First-principles data

ZrTi2Ge [P4/mmm] by r2SCAN → heat of formation -0.60 eV per atom
ThW2O8 [I-4] by rev-vdW-DF2 → heat of formation -2.71 eV per atom; vs expt.: ThW2O8 (phase not stated): formation enthalpy = -710.8 kcal/mol
Sc2Co3Cu [R-3m] by r2SCAN → heat of formation -0.27 eV per atom
Bi2Si3O6(BO3)2 [I213] by r2SCAN → heat of formation -2.41 eV per atom
RuB2 [Pmmn] by r2SCAN → heat of formation -0.31 eV per atom
Pd7TlH [F-43m] by r2SCAN → heat of formation -0.12 eV per atom
SrNbO2N [Ima2] by r²SCAN+rVV10 → heat of formation -2.62 eV per atom
NaCl-type HgPo by r²SCAN+rVV10 → heat of formation 0.01 eV per atom
PbSbO2Br [I4mm] by rev-vdW-DF2 → heat of formation -1.26 eV per atom
SnGeO3 [P212121] by HSE06+D3 → heat of formation -1.47 eV per atom
ScPd2Hg [Fm-3m] by r²SCAN+rVV10 → heat of formation -0.70 eV per atom
HeMg12 [P-31m] by r2SCAN → heat of formation 0.17 eV per atom
YTa6Ru3 [P4/mmm] by r2SCAN → heat of formation -0.33 eV per atom
La2PdAg [Amm2] by PBEsol → heat of formation -0.48 eV per atom
PbMgCl6 [C2] by r²SCAN+rVV10 → heat of formation -1.40 eV per atom
glaserite-type K3Na(SeO4)2 by r2SCAN → heat of formation -1.54 eV per atom
α-NaOH [Cmcm] by r²SCAN+rVV10 → heat of formation -1.47 eV per atom; vs expt.: formation enthalpy = -425.8 kJ/mol (powder, 298.15 K, solution calorimetry in water)
Na3BaLaO4 [P21/m] by r2SCAN → heat of formation -2.29 eV per atom
LaGeAs [P21/m], NM calculation by r2SCAN → heat of formation -1.07 eV per atom
CuP4Se3Cl [P21/c] by r²SCAN+rVV10 → heat of formation -0.24 eV per atom
L10 TiGa by r²SCAN+rVV10 → heat of formation -0.55 eV per atom
spinel CdAl2O4 by r2SCAN → heat of formation -2.69 eV per atom; vs expt.: formation enthalpy = -1917 kJ/mol (298 K, Kubaschewski's thermochemical tables)
AuGaO2 [R-3m] by r²SCAN+rVV10 → heat of formation -1.38 eV per atom
ZrCuAl2 [P4/mmm] by r2SCAN → heat of formation -0.44 eV per atom
Nb2O4BrCl [P-1] by r²SCAN+rVV10 → heat of formation -2.45 eV per atom
tetragonal FeSe by r²SCAN+rVV10 → heat of formation -0.38 eV per atom; vs expt.: formation enthalpy = -0.39 eV/atom (298 K)
wurtzite-derived BeCN2 by r2SCAN → heat of formation -0.47 eV per atom
MnAl6 [Cmcm] by r2SCAN → heat of formation -0.12 eV per atom; vs expt.: formation enthalpy = -21.6 kcal/mol (298 K)
BaLa3Sn2 [P4/nmm] by PBE → heat of formation -0.59 eV per atom
CsCl-type RhIn [Pm-3m] by r2SCAN → heat of formation -0.52 eV per atom
BaScPd2 [P4/nmm] by r2SCAN → heat of formation -0.60 eV per atom
ZrWTc2 [Fm-3m] by r²SCAN+rVV10 → heat of formation -0.31 eV per atom